Calculated properties

compound & space group & case & method & result & experiment \\
\hline
antiperovskite Sr$_{3}$NBi & - & - & DFT (PBEsol) & a 5.179 Å; ρ$_{calc}$ 5.806 g/cm^3; mean nearest-neighbor separation 2.804 Å; Sr–neighbour distance averaged over the 2 closest atoms 2.590 Å & a = 5.207 Å (Guinier powder XRD) \\
BeZnS2 & P3m1 & - & DFT (PBEsol) & a 3.594 Å; lattice constant c 5.955 Å; ρ$_{calc}$ 3.453 g/cm^3; mean nearest-neighbor separation 2.155 Å; smallest first-neighbour distance of zinc 2.270 Å; maximum first-shell bond length around zinc 2.301 Å & - \\
NbGa3 & I4/mmm & +1.5% biaxial strain in the (001) plane & DFT (PBEsol) & a 3.830 Å; lattice constant c 8.622 Å; ρ$_{calc}$ 7.932 g/cm^3; mean nearest-neighbor separation 2.708 Å; smallest first-neighbour distance of niobium 2.708 Å; maximum first-shell bond length around niobium 2.883 Å & unstrained NbGa3 (D022, I4/mmm): a = 3.78, c = 8.71 Å \\
3R-CaSi2 & R-3m & - & DFT (PBEsol) & a 3.811 Å; lattice constant c 15.68 Å; ρ$_{calc}$ 2.430 g/cm^3; mean nearest-neighbor separation 2.624 Å & a = 3.825, c = 15.882 Å (3-layer polytype, powder X-ray diffraction); CaSi2 (C12, R-3m): density 2.5 g/cm³ \\
rutile ZnF2 & P42/mnm & +2% biaxial strain in the (001) plane & DFT (PBEsol) & a 4.815 Å; lattice constant c 3.083 Å; ρ$_{calc}$ 4.803 g/cm^3; mean nearest-neighbor separation 2.038 Å; smallest first-neighbour distance of fluorine 2.038 Å; maximum first-shell bond length around fluorine 2.071 Å & unstrained ZnF2 (P42/mnm): a = 4.715, c = 3.131 Å, density 5 g/cm³ (298 K) \\
CoB & Pnma & - & DFT (PBEsol) & a 5.078 Å; b 3.050 Å; lattice constant c 3.884 Å; ρ$_{calc}$ 7.702 g/cm^3; mean nearest-neighbor separation 1.953 Å & a = 5.25, b = 3.042, c = 3.956 Å (powder X-ray diffraction, on the paper's own axes), density 7.25 g/cm³ (orthorhombic) \\
delafossite CuRhO2 & R-3m & - & DFT (PBEsol) & a 3.071 Å; lattice constant c 16.95 Å; ρ$_{calc}$ 7.143 g/cm^3; mean nearest-neighbor separation 1.879 Å & a = 3.082, c = 17.094 Å (powder X-ray diffraction at room temperature) \\
TaGa$_{3}$ & I4/mmm & -1.2% isotropic strain within the (001) plane & DFT (PBEsol) & a 3.731 Å; lattice constant c 8.684 Å; ρ$_{calc}$ 10.72 g/cm^3; mean nearest-neighbor separation 2.638 Å; smallest first-neighbour distance of tantalum 2.638 Å; maximum first-shell bond length around tantalum 2.862 Å & unstrained TaGa3 (I4/mmm): a = 3.79, c = 8.94 Å (diffraction) \\
rock-salt BaS & Fm$\bar{3}$m & under 2 GPa pressure & DFT (PBEsol) & a 6.259 Å; ρ$_{calc}$ 4.589 g/cm^3; mean nearest-neighbor separation 3.129 Å; smallest first-neighbour distance of sulfur 3.129 Å; maximum first-shell bond length around sulfur 3.129 Å; ΔV/V$_{0}$ -3.851 % & BaS (Fm-3m) at ambient pressure: density 4.25 g/cm³ (given as specific gravity); BaS (rock salt, Fm-3m) at ambient pressure: a = 6.386 Å \\
β-LiAl & Fd$\bar{3}$m & under 20 GPa pressure & DFT (PBEsol) & a 5.817 Å; ρ$_{calc}$ 2.289 g/cm^3; mean nearest-neighbor separation 2.519 Å; smallest first-neighbour distance of aluminum 2.519 Å; maximum first-shell bond length around aluminum 2.519 Å; ΔV/V$_{0}$ -22.00 % & LiAl (cubic, Fd-3m) at ambient pressure: a = 6.373 Å; LiAl (δ, cubic, Fd-3m) at ambient pressure: density 1.725 g/cm³ \\
ZnSiN2 & P3m1 & - & DFT (PBEsol) & a 3.041 Å; lattice constant c 5.206 Å; ρ$_{calc}$ 4.839 g/cm^3; mean nearest-neighbor separation 1.779 Å; smallest first-neighbour distance of nitrogen 1.653 Å; maximum first-shell bond length around nitrogen 2.080 Å & - \\
KO$_{3}$Br & R3m & - & r2SCAN meta-GGA & a 5.952 Å; ρ$_{calc}$ 3.305 g/cm^3; mean nearest-neighbor separation 1.914 Å & a = 6.02, c = 8.16 Å (G0_7 type), density 3.27 g/cm³ (hexagonal, 298 K) \\
ordered Sc$_{0.5}$Al$_{0.5}$N & P3m1 & +0.8% isotropic strain within the (0001) plane & DFT (PBEsol) & a 3.352 Å; lattice constant c 5.035 Å; ρ$_{calc}$ 3.387 g/cm^3; mean nearest-neighbor separation 1.943 Å; smallest first-neighbour distance of nitrogen 1.885 Å; maximum first-shell bond length around nitrogen 2.147 Å & - \\
InP & - & - & DFT (PBEsol) & a 5.879 Å; ρ$_{calc}$ 4.765 g/cm^3; mean nearest-neighbor separation 2.546 Å; P–neighbour distance averaged over the 4 closest atoms 2.546 Å & a = 5.869 Å (cubic), density 4.79 g/cm³ (300 K) \\
graphite (C) & P63/mmc & - & rev-vdW-DF2 & a 2.468 Å; lattice constant c 6.595 Å; ρ$_{calc}$ 2.293 g/cm^3; mean nearest-neighbor separation 1.425 Å; shortest distance between carbon and a neighbouring atom 1.425 Å & a = 2.46, c = 6.73 Å (graphite), density 2.255 g/cm³ (graphite 2H) \\
B11 ZrAg & P4/nmm & at 12 GPa & DFT (PBEsol) & a 3.355 Å; lattice constant c 6.342 Å; ρ$_{calc}$ 9.262 g/cm^3; mean nearest-neighbor separation 2.802 Å; smallest first-neighbour distance of zirconium 2.829 Å; maximum first-shell bond length around zirconium 3.362 Å & ZrAg (B11, P4/nmm) at ambient pressure: a = 3.471, c = 6.603 Å \\
Cs$_{2}$AgBiCl$_{6}$ double perovskite & - & - & DFT (PBEsol) & a 10.67 Å; ρ$_{calc}$ 4.344 g/cm^3; mean nearest-neighbor separation 2.873 Å; smallest first-neighbour distance of cesium 3.774 Å; maximum first-shell bond length around cesium 3.774 Å & a = 10.777 Å (double perovskite) \\
B$_{2}$NP & P3m1 & -1.5% isotropic strain within the (0001) plane & DFT (PBEsol) & a 2.833 Å; lattice constant c 4.869 Å; ρ$_{calc}$ 3.268 g/cm^3; mean nearest-neighbor separation 1.677 Å; smallest first-neighbour distance of phosphorus 1.831 Å; maximum first-shell bond length around phosphorus 1.975 Å & - \\
Hf$_{2}$NbCN$_{2}$ & I4mm & - & DFT (PBEsol) & a 3.171 Å; lattice constant c 13.51 Å; ρ$_{calc}$ 11.98 g/cm^3; mean nearest-neighbor separation 2.217 Å & - \\
cubic CsCdCl$_{3}$ & Pm$\bar{3}$m & under 0.5 GPa pressure & r2SCAN meta-GGA & a 5.236 Å; ρ$_{calc}$ 4.068 g/cm^3; mean nearest-neighbor separation 2.835 Å; smallest first-neighbour distance of chlorine 2.618 Å; maximum first-shell bond length around chlorine 2.618 Å; ΔV/V$_{0}$ -1.325 % & CsCdCl3 (P63/mmc) at ambient pressure: density 3.96 g/cm³ (single crystal, measured density); CsCdCl3 (Pm-3m) at ambient pressure: a = 5.2 Å (diffraction) \\
Sc$_{2}$AlN$_{3}$ & I4/mmm & - & DFT (PBEsol) & a 3.095 Å; lattice constant c 12.96 Å; ρ$_{calc}$ 4.251 g/cm^3; mean nearest-neighbor separation 2.092 Å & - \\
KLaS$_{2}$ & R$\bar{3}$m & +4.5% isotropic strain within the (0001) plane & DFT (PBEsol) & a 4.433 Å; lattice constant c 20.86 Å; ρ$_{calc}$ 3.397 g/cm^3; mean nearest-neighbor separation 3.015 Å; smallest first-neighbour distance of potassium 3.286 Å; maximum first-shell bond length around potassium 3.286 Å & unstrained KLaS2 (R-3m): a = 4.265 Å (X-ray diffraction) \\
ordered Ga$_{0.5}$Al$_{0.5}$P & P$\bar{4}$m2 & - & DFT (PBEsol) & a 3.859 Å; lattice constant c 10.90 Å; ρ$_{calc}$ 3.246 g/cm^3; mean nearest-neighbor separation 2.361 Å & - \\
alpha-CsCl & Pm$\bar{3}$m & - & DFT (PBEsol) & a 4.071 Å; ρ$_{calc}$ 4.144 g/cm^3; mean nearest-neighbor separation 3.525 Å; Cl–neighbour distance averaged over the 8 closest atoms 3.526 Å & a = 4.11 Å (CsCl type, form stable below 445 C), density 3.99 g/cm³ (cubic) \\
TaMo$_{2}$ & P$\bar{3}$m1 & - & DFT (PBEsol) & a 4.466 Å; lattice constant c 2.777 Å; ρ$_{calc}$ 12.91 g/cm^3; mean nearest-neighbor separation 2.732 Å & - \\
ordered Mg$_{0.5}$Cd$_{0.5}$Ag & Fm$\bar{3}$m & - & DFT (PBEsol) & a 6.585 Å; ρ$_{calc}$ 8.197 g/cm^3; mean nearest-neighbor separation 2.852 Å & a = 6.639 Å (diffraction) \\
wurtzite ZnO & P63mc & -0.5% biaxial strain in the (0001) plane & DFT (PBEsol) & a 3.215 Å; lattice constant c 5.243 Å; ρ$_{calc}$ 5.758 g/cm^3; mean nearest-neighbor separation 1.966 Å; smallest first-neighbour distance of zinc 1.966 Å; maximum first-shell bond length around zinc 1.973 Å & unstrained ZnO (P63mc): a = 3.25, c = 5.204 Å (bulk); unstrained ZnO (hexagonal, P63mc): density 5606 kg/m³, or 5.606 g/cm³ (293 K) \\
ZnGeN2 & R-3m & -1.2% biaxial strain in the (0001) plane & DFT (PBEsol) & a 2.919 Å; lattice constant c 15.14 Å; ρ$_{calc}$ 7.405 g/cm^3; mean nearest-neighbor separation 2.063 Å; smallest first-neighbour distance of germanium 2.017 Å; maximum first-shell bond length around germanium 2.017 Å & - \\
Lu & P6$_{3}$/mmc & under 4 GPa pressure & DFT (PBEsol) & a 3.366 Å; lattice constant c 5.226 Å; ρ$_{calc}$ 11.33 g/cm^3; mean nearest-neighbor separation 3.256 Å; smallest first-neighbour distance of lutetium 3.256 Å; maximum first-shell bond length around lutetium 3.366 Å & Lu (P63/mmc) at ambient pressure: a = 3.5, c = 5.5 Å (293 K); Lu (hcp, P63/mmc) at ambient pressure: density 9.84 g/cm³ \\
AlB2-type YB$_{2}$ & - & under 12 GPa pressure & DFT (PBEsol) & a 3.205 Å; lattice constant c 3.747 Å; ρ$_{calc}$ 5.506 g/cm^3; mean nearest-neighbor separation 2.111 Å; smallest first-neighbour distance of boron 1.850 Å; maximum first-shell bond length around boron 1.850 Å & YB2 (AlB2 type, P6/mmm) at ambient pressure: a = 3.298 Å, density 5.07 g/cm³ (X-ray density) \\
ordered In$_{0.5}$Ga$_{0.5}$P$_{0.5}$As$_{0.5}$ & R3m & - & DFT (PBEsol) & a 4.081 Å; lattice constant c 20.00 Å; ρ$_{calc}$ 5.017 g/cm^3; mean nearest-neighbor separation 2.427 Å & - \\
Ga & Cmce & at 5 GPa & DFT (PBEsol) & a 4.351 Å; lattice constant c 4.393 Å; ρ$_{calc}$ 6.509 g/cm^3; mean nearest-neighbor separation 2.425 Å; smallest first-neighbour distance of gallium 2.425 Å; maximum first-shell bond length around gallium 2.694 Å & Ga (Cmce): a = 4.511, b = 7.645, c = 4.517 Å (diffraction, on the paper's own axes); Ga (Cmce) at ambient pressure: density 5.93 g/cm³ (293 K) \\